When BiNOF$_{6}$ (space group P$\bar{1}$, no. 2) is calculated with r2SCAN+rVV10, the V/N is 14.2 Å³ per atom.
When PaTe (space group Cmcm, no. 63) is calculated with vdW-DF-cx, the V/N is 26.2 Å³ per atom.
Measurements on SiS2 (I-42d) find a volume of 21.34 Å³/atom (diffraction). We ran r2SCAN+rVV10 on SiS2 (space group I41/acd) and found that its V/N is 22.6 Å³ per atom.
We ran r2SCAN+rVV10 on Cu$_{5}$Sc$_{3}$Se$_{7}$ (space group P3, no. 143) and found that its V/N is 19.5 Å³ per atom.
Experimentally, Co23B6 (Fm-3m) has a volume of 9.87 Å³/atom (diffraction). When Cr23C6-type Co$_{23}$B$_{6}$ is calculated with DFT (r2SCAN), the V/N is 9.6 Å³ per atom.
When La2Ge2Te (space group R-3m) is calculated with DFT-PBEsol, the V/N is 27.0 Å³ per atom.
When Y$_{3}$Zr$_{9}$Pt$_{9}$Au$_{3}$Sb$_{16}$ (space group P1, no. 1) is calculated with DFT (r2SCAN), the V/N is 21.8 Å³ per atom.
We ran r2SCAN+rVV10 on FrLuO$_{2}$ (space group Pbca, no. 61) and found that its V/N is 22.7 Å³ per atom.
When Sr2TmTaO6 (P21/c) is measured, the volume is 13.90 Å³/atom (diffraction). We ran DFT (r2SCAN) on Sr2TmTaO6 (space group P21/c) and found that its V/N is 13.8 Å³ per atom.
When Zr$_{4}$O$_{5}$N$_{2}$ (space group C2/c, no. 15) is calculated with DFT (r2SCAN), the V/N is 12.0 Å³ per atom.
We ran HSEsol on NaThAgAs2 (space group P-3m1) and found that its V/N is 23.8 Å³ per atom.
When Tm3O4F (space group C2/m) is calculated with DFT (r2SCAN), the V/N is 12.7 Å³ per atom.
When PF3 (space group Cm) (no spin) is calculated with r2SCAN+rVV10, the V/N is 15.8 Å³ per atom.
When DyGaSn (space group P63/mmc) is calculated with DFT (r2SCAN), the V/N is 23.9 Å³ per atom.
Experiment gives PdZn (P4/mmm) a volume of 14.06 Å³/atom (diffraction). When β1-PdZn is calculated with DFT (r2SCAN), the V/N is 13.9 Å³ per atom.
We ran r2SCAN+rVV10 on CsRb$_{4}$SnP$_{3}$ (space group P2$_{1}$/c, no. 14) and found that its V/N is 33.8 Å³ per atom.